Experiment gives NaInS2 (R-3m) a volume of 20.76 Å³/atom (diffraction). LDA gives NaInS2 (space group C2/m) a mean atomic volume of 19.9 A^3/atom.
Experiment gives NaSbF6 (Fm-3m) at ambient pressure a volume of 17.13 Å³/atom (diffraction). PBEsol predicts that NaSbF6 (space group Fm-3m) (P = 6 GPa) has a mean atomic volume of 16.0 A^3/atom.
Experiment gives unstrained MgAg3 (Pm-3m) a volume of 17.34 Å³/atom (diffraction). PBE gives L12 MgAg3 (space group Pm-3m) (-2.4% isotropic strain within the (001) plane) a mean atomic volume of 17.8 A^3/atom.
LDA predicts that HfSiC2 (space group R3m) has a mean atomic volume of 12.7 A^3/atom.